First-principles data

formula & symmetry & system & lab value & functional & remark & result \\
\hline
lead metastannate (PbSnO₃) & Amm2, no. 38 & - & PbSnO3 (Fd-3m): volume = 15.39 Å³/atom (diffraction) & MACE-MPA-0 (machine-learned potential) & - & volume 14.3 Å3/atom \\
TiCo2Al & P4/mmm & - & TiCo2Al (Fm-3m): formation enthalpy = -220 kJ/mol (powder, 298 K, high-temperature direct synthesis calorimetry) & GGA-PBE & - & E_form -0.55 eV atom⁻¹ \\
S4 Sn1 V1 & P3m1, no. 156 & - & - & MACE-MPA-0+D3(BJ) (machine-learned potential) & without LO-TO splitting & top zone-centre optical mode 361 cm-1 \\
MgAgAs-type LuAuSn & - & +1.6% [001] uniaxial strain, lateral dimensions fixed & - & GGA-PBE & - & computed band gap Eg 0.00 eV \\